Calculated properties

Compound	Symmetry	System	measured	Functional	Remark	Calculated E_gap [eV]
AgCl6CsKSb	F-43m	-	-	HSE06 hybrid DFT	-	2.3
Al3GaN4	P-43m	-	Al0.75Ga0.25N (alloy, wurtzite, P63mc): band gap 5.25 eV (film, 300 K, deep-UV photoluminescence)	HSE06@PBE	-	4.7
geikielite (MgO3Ti)	R-3	(0001) surface, 9.2 Å thick	bulk MgO3Ti (geikielite, R-3): band gap 3.7 eV	DFT (PBE)	-	3.7
MgO6Sr2W	I4/m	(100) surface, 8.3 Å thick	bulk MgO6Sr2W (I4/m): optical gap 3.6 eV (onset of absorption, approximate)	DFT (PBE)	-	1.9
HgS	-	(110) thin film, thickness ~10 Å, Se replacing the outermost S atoms	-	DFT (PBEsol)	-	0.4
O4Pb3Sn	I4mm	-	-	HSE03	-	1.3
AlO4Ta	C2/m	(100) surface, 5.8 Å thick	-	HSE06@PBE	-	6.3
KLi4NbO5	P-1	-	-	HSE06@PBE	-	6.1
GeInSbTe4	R3m	-	-	DFT-LDA	-	0.0
bulk Janus 3R-MoSSe	-	freestanding sheet, layer count 2	MoSSe (P3m1): optical gap 1.68 eV (film, 1 layer, photoluminescence)	HSE06 hybrid DFT	-	1.4
F3Lu	P-3m1	(11-20) surface, 5.8 Å thick	-	DFT (PBEsol)	-	6.5
WSSe	P-3m1	sheet, 2 layers	WSSe (P3m1): optical gap 1.9 eV (film, 1 layer, 0 K, photoluminescence)	HSE06@PBE	-	1.7
Al4As3P	Pmm2	-	-	HSE06 hybrid DFT	-	2.1
β-N4Si3	-	-	N4Si3 (amorphous): band gap 5.0 eV (stoichiometric)	r2SCAN meta-GGA	-	5.0
Sb2SeTe2	R3m	sheet, 1 layer	bulk Sb2SeTe2 (alloy, R-3m): band gap 0.42 eV (98 K, FTIR)	HSE03	-	1.0
N2SiZn	P3m1	-	-	PBE0@PBE	-	2.8
PbSO3	Pnma	(001) surface, 10.2 Å film	-	DFT (PBEsol)	-	3.4
InSb	-	(100) thin film, thickness ~12 Å, P replacing the outermost Sb atoms	-	DFT (PBEsol)	-	0.0
HLiO	P4/nmm	freestanding sheet, layer number N = 1	-	rev-vdW-DF2	doubtful	3.7
ordered chalcopyrite P2SnZn	-	-	band gap 1.6 eV (chalcopyrite)	HSE06@PBE	-	1.7
Co3NiSi2	P2_1/m	(010) surface, 5.5 Å thick	-	revPBE	-	0.0
Ag3Cl5Na2	C2/m	-	-	r2SCAN meta-GGA	-	2.3
LiNa2Te3	Cmcm	-	-	DFT (PBE)	-	0.0
B1 SrTe	-	(110) surface, 4.7 Å thick	bulk SrTe (Fm-3m): smallest direct gap 3.6 eV (optical spectroscopy)	HSE06+D3(BJ)	-	3.0
MnPSe3	R-3	freestanding sheet, layer number N = 1	bulk MnPSe3 (R-3): band gap 2.29 eV (295 K, optical transmission)	rev-vdW-DF2	not the ground state	0.0
AgTlSe2	R3m	(11-20) surface, 8.7 Å film	bulk AgTlSe2 (phase not stated): band gap 0.72 eV	DFT (PBEsol)	doubtful: the gap is so narrow that the bands may be crossed or inverted	0.1
AlAsGaSb	P3m1	(11-20) surface, 6.3 Å thick	-	DFT (PBEsol)	-	0.4
HfPt2S6	P-31m	sheet, 1 layer	-	r²SCAN+D3(BJ)	-	1.8
L10 FePt	-	(110) surface, 9.5 Å thick	-	DFT-LDA	-	0.0
normal spinel Ga2MgO4	-	-	-	HSE06@PBE	-	5.0
As2GaIn2Sb	P3m1	(11-20) surface, 6.5 Å thick	-	PW91	-	0.3
diamond cubic Si	Fd-3m	(001) surface, 4.1 Å film, hydrogen-capped	bulk Si (adamantine, Fd-3m): band gap 1.12 eV (300 K)	DFT-LDA	-	2.1